First-principles data

## cubic AlGaGe (F$\bar{4}$3m, cubic), (110) slab, 6.6 Å film
hybrid DFT (HSE06) results
calculated bandgap: 0.0 eV

## rhombohedral ZrYN$_{2}$ (R$\bar{3}$m, rhombohedral)
hybrid DFT (HSE06) results
calculated bandgap: 0.0 eV

## Pb3S2Te (C2/m)
hybrid DFT (HSE06) results
calculated bandgap: 0.7 eV

## La3Pd2Si2N3 (I4/mmm), (100) surface, 3.9 Å film
DFT (r2SCAN) results
calculated bandgap: 0.0 eV

## orthorhombic BiPO$_{4}$ (Cmcm, orthorhombic), (100) slab, 10.5 Å film
HSEsol results
calculated bandgap: 4.6 eV
measured: bulk BiPO4 (phase not stated): band gap 3.85 eV

## tetragonal Fe$_{4}$ZrSi$_{2}$ (P4$_{2}$/mnm, tetragonal), (100) slab, 6.8 Å film
DFT (r2SCAN) results
calculated bandgap: 0.0 eV

## tetragonal RuNb$_{2}$Ta$_{2}$ (I4/mmm, tetragonal), (101) slab, 9.4 Å film
hybrid DFT (HSE06) results
calculated bandgap: 0.0 eV

## tetragonal Al$_{2}$AgNi (P4/mmm, tetragonal), (110) slab, 6.1 Å film
hybrid DFT (HSE06) results
calculated bandgap: 0.0 eV

## thortveitite-type Mg$_{2}$P$_{2}$O$_{7}$
DD-r2SCANH results
calculated bandgap: 9.7 eV

## tetragonal CuAgLaGe$_{2}$ (I$\bar{4}$m2, tetragonal)
hybrid DFT (HSE06) results
calculated bandgap: 0.0 eV

## HfIrGe (Pnma), (100) surface, 12.9 Å film
DFT (r2SCAN) results
calculated bandgap: 0.0 eV
measured: bulk HfIrGe (Pnma): band gap 0 eV (a metal, no gap)

## LaZnSi (I41md)
HISS results
calculated bandgap: 0.0 eV